Simulation summary

We ran r²SCAN+U+rVV10 on WF₃ (space group C2/m, no. 12) and found that its density ρ is 7.41 g/cm3 and its E_compound − E_competing phases is 111 meV atom⁻¹.
When RbFeCl₄ (space group R3, no. 146) is calculated with r²SCAN+U+rVV10, the E_f is -1.45 eV/atom.
We ran HSEsol on K₂Li₂TiSe₄ (space group I-42m, no. 121) and found that its E_f is -1.36 eV/atom.
We ran HSE06 hybrid DFT on ZnInSnN₃ (space group Cm, no. 8) and found that its theoretical direct band gap is 0.75 eV.
When BeSiO₃ (space group Aem2, no. 39) is calculated with PBE0, the total magnetic moment per atom is 0.00 μB/atom.
We ran r2SCAN meta-GGA on Lu3MoO6(BO3) (space group P63) and found that its E_f is -3.20 eV/atom.
We ran rev-vdW-DF2 on As2Se3 (space group C2) and found that its density ρ is 4.98 g/cm3 and its E_compound − E_competing phases is 32 meV atom⁻¹. In experiments on As2Se3 (amorphous, glass), the density is 4.64 g/cm³.
We ran r2SCAN meta-GGA on U5P2S3 (space group R-3m) and found that its density ρ is 10.08 g/cm3, its E_compound − E_competing phases is 4 meV atom⁻¹, its E_coh is 5.91 eV/atom and its DOS at the Fermi level is 0.75 per eV per atom.
We ran r2SCAN meta-GGA on FrRbHfF₆ (space group F-43m, no. 216) and found that its theoretical direct band gap is 7.88 eV.
We ran r2SCAN meta-GGA on TiRh₃B (space group Pm-3m, no. 221) and found that its total magnetic moment per atom is 0.00 μB/atom.
When Rb₃VO₄ (space group I-43m, no. 217) is calculated with r2SCAN meta-GGA, the theoretical band-gap energy is 4.38 eV.
When Ba(IO₃)₂ (space group Pa-3, no. 205) is calculated with HSEsol, the theoretical band-gap energy is 5.25 eV.
When BaLuF₅ (space group C2/c, no. 15) is calculated with r2SCAN meta-GGA, the cell volume per atom is 20.7 A^3/atom.
We ran r2SCAN meta-GGA on BaGd₂Se₄ (space group Fd-3m, no. 227) and found that its theoretical band-gap energy is 2.39 eV.
We ran r²SCANh on Yb₂YF₇ (space group C2/c, no. 15) and found that its theoretical band-gap energy is 1.93 eV.
We ran r²SCAN+D3 on CaF2·6H2O (space group C2) and found that its E_f is -1.49 eV/atom.
We ran r2SCAN meta-GGA on ordered CsGe₀.₅Si₀.₅ (space group C2/c, no. 15) (spin-paired calculation) and found that its theoretical band-gap energy is 1.74 eV.
When Cs₂CaCeI₆ (space group Fm-3m, no. 225) is calculated with r²SCAN+U, the E_f is -1.71 eV/atom.
We ran r²SCAN+rVV10 on ordered Cs₀.₅Rb₀.₅F (space group Fm-3m, no. 225) and found that its cell volume per atom is 21.1 A^3/atom.
We ran HSE06 hybrid DFT on K₄PdSe₅ (space group Pmma, no. 51) and found that its theoretical direct band gap is 1.70 eV.
We ran r2SCAN meta-GGA on BaFe₄O₇ (space group P312, no. 149) and found that its cell volume per atom is 13.1 A^3/atom. As measured, BaFe4O7 (P63/m) has a volume of 13.27 Å³/atom (diffraction).
When ScFe₂Co₃ (space group P6/mmm, no. 191) is calculated with r2SCAN meta-GGA, the cell volume per atom is 13.4 A^3/atom.
We ran r²SCAN+rVV10 on RaThBr₆ (space group C2/c, no. 15) and found that its density ρ is 5.21 g/cm3, its E_compound − E_competing phases is 49 meV atom⁻¹ and its E_coh is 4.24 eV/atom.
We ran r²SCAN+rVV10 on Rb₆(As₂O₇)(ClO₄)₂ (space group R-3m, no. 166) and found that its cell volume per atom is 19.1 A^3/atom.